RuIr (P4/mmm) by DFT (LDA) → computed E_gap 0.00 eV
vanadium dioxide (VO2) (I41/amd, #141) by DFT-PBE → calculated density 4.180 g/cm3, mean nearest-neighbour (NN) spacing 1.923 angstrom, unit cell dimension a 3.764 angstrom, cell parameter along the c axis 9.301 angstrom, minimum nearest-neighbour distance for V 1.923 angstrom [observed: VO2 (monoclinic, P21/c): density 4.65 g/cm³ (X-ray density)]
anhydrite (calcium sulphate) (Cmcm, #63), -0.8% (001) biaxial strain by DFT-PBEsol → CBM effective mass 0.52 mₑ
tetragonal WSi2 (I4/mmm) by revPBE (remark: without LO-TO splitting) → highest-frequency Γ mode without LO–TO splitting 445 cm⁻¹ [observed: WSi2 (I4/mmm): highest zone-centre phonon 450 cm⁻¹ (film, Raman scattering)]
KTiPCl (R3m, #160), keeping the KTiPBr lattice by DFT-PBE → density of states N(E) averaged over approximately EF ± 0.2 eV 0.515 states/eV per atom, mean magnitude of the group velocity on the Fermi surface 0.884 10⁵ m/s, electron spin polarization in an energy window around EF 97.99 %, largest single-site spin moment (m_max) 0.777 μ_B
MnP-type nickel monosilicide, under +1.12% shear between [100] and [010] by PET-OMat-S (machine-learned potential) → E_strained − E_unstrained 0.554 meV/atom, shearing stress (τ) 1.319 GPa
κ-aluminium oxide, +2% (001) biaxial strain by r2SCAN+D3(BJ)-ATM → hole conductivity effective mass (directional harmonic mean) 1.457 mₑ, E_strained − E_unstrained 10.22 meV/atom, ⟨σ∥⟩ (tension positive) 8.973 GPa
Pd2Co3 (R-3m, #166), +0.8% (001) biaxial strain by DFT (LDA) → total magnetic moment per atom 1.17 μB per atom
K2PbSnCl6 (P4/mmm) by DFT (LDA) (remark: doubtful: it includes the strain energy of another functional's geometry) → ΔEf -1.48 eV atom⁻¹
gallium(III) nitride (GaN) by DFT-PBEsol → lowest Γ-point phonon frequency excluding acoustic modes (imaginary reported as negative) 136.6 cm⁻¹, relative permittivity εr (electronic contribution, averaged over directions) 5.906, mean long-wavelength refractive index 2.430 [observed: electronic permittivity 5.35 (hexagonal, 298 K), refractive index 2.4 (hexagonal)]
GdBi2O4Br (P4/mmm, #123) by DFT (LDA) → total magnetic moment per atom 0.88 μB per atom
Li3Ag3Sn2 (Pmm2, #25) by DFT-PBEsol → bulk modulus B0 62 GPa
SnFCl (P4/nmm), on the lattice of PbFCl by SevenNet-l3i5 (machine-learned potential) → lowest Γ-point phonon frequency excluding acoustic modes (imaginary reported as negative) -120.4 cm⁻¹
stannic oxide (SnO2) (P3221, #154) by DFT-PBEsol → lowest Γ-point phonon frequency excluding acoustic modes (imaginary reported as negative) 96.28 cm⁻¹, relative permittivity εr (electronic contribution, averaged over directions) 3.971 [observed: SnO2 (P42/mnm): electronic permittivity 4.05 (average over crystal directions)]
Ag3CuAl8 (C222) by PBE+D3(BJ) (remark: doubtful) → density of states N(E) averaged over approximately EF ± 0.4 eV 0.314 states/eV per atom
TiTaSiGe (Pmmm, #47), -4.5% (001) biaxial strain by revTPSS (remark: doubtful: the average over energy may be far from the value at the Fermi level itself, and can even change the other way) → density of states N(E) averaged over approximately EF ± 0.2 eV 0.505 states/eV per atom